Calculations on ZnTiNb2O8 (P2) with r2SCAN+rVV10 yield a formation energy of -2.87 eV atom⁻¹.

Calculations on SrCoN (P42/mmc) with r2SCAN meta-GGA yield a formation energy of -0.58 eV atom⁻¹.

With r2SCAN meta-GGA, we obtain for Ba4CoNbO8 (Cmmm) a formation energy of -2.78 eV atom⁻¹.

With r2SCAN meta-GGA, we obtain for Ge32TeSe31 (Pm-3m) a formation energy of -0.13 eV atom⁻¹.

Calculations on Ag7Zn16InB8O32 (I-42m) with r2SCANh yield a formation energy of -1.65 eV atom⁻¹.

Calculations on LiTl7S8O24F8 (Cm) with HSE06 hybrid DFT yield a formation energy of -1.55 eV atom⁻¹.

Calculations on RbScS2 (R-3m) with r2SCAN+rVV10 yield a formation energy of -2.02 eV atom⁻¹.

Calculations on NiAs2O4 (P42/mbc) with r2SCAN+U yield a formation energy of -1.36 eV atom⁻¹.

Calculations on MoTeSe (Pnma) with r2SCAN+rVV10 yield a formation energy of -0.52 eV atom⁻¹.

Calculations on VNi2Ir (P4/mmm) with r2SCAN meta-GGA yield a formation energy of -0.33 eV atom⁻¹.

Calculations on YRhAg (Cmcm) with r2SCAN meta-GGA yield a formation energy of -0.54 eV atom⁻¹.

With r2SCAN meta-GGA, we obtain for Hf5AlPb2 (I4/mcm) a formation energy of -0.26 eV atom⁻¹.

With r2SCAN meta-GGA, we obtain for Ruddlesden–Popper Ba3Zr2O7 a formation energy of -3.47 eV atom⁻¹.

With r2SCAN+rVV10, we obtain for Sr2YbNbO6 (P21/c) a formation energy of -3.36 eV atom⁻¹.

Calculations on hcp Tm (P6_3/mmc) (non-spin-polarized) with r2SCAN+D4 yield a formation energy of 0.02 eV atom⁻¹.

Calculations on NaCr3O8 (C2/m) with r2SCAN+U yield a formation energy of -1.92 eV atom⁻¹.

With r2SCAN+rVV10, we obtain for SnV2O6 (P4_2/mnm) a formation energy of -2.41 eV atom⁻¹.

Calculations on vulcanite CuTe (non-spin-polarized) with r2SCAN+rVV10 yield a formation energy of -0.07 eV atom⁻¹. In the lab, CuTe (Pmmn) shows a formation enthalpy of -23.19 kJ/mol (powder, 298 K, high-speed emf).

Calculations on glaserite-type Rb3NaRu2O8 with r2SCAN meta-GGA yield a formation energy of -1.47 eV atom⁻¹.

Calculations on La2NiZn (P2_1/m) with r2SCAN meta-GGA yield a formation energy of -0.28 eV atom⁻¹.

Calculations on TiIrGe (Ima2) with GGA-PBEsol yield a formation energy of -0.75 eV atom⁻¹.

With r2SCAN+rVV10, we obtain for Ca2Cu6P5 (I4/mmm) a formation energy of -0.56 eV atom⁻¹.

Calculations on SrCu (P6_3/mmc) with optB86b-vdW yield a formation energy of -0.12 eV atom⁻¹.

With r2SCAN meta-GGA, we obtain for Hf4GaC2 (P63/mmc) a formation energy of -0.79 eV atom⁻¹.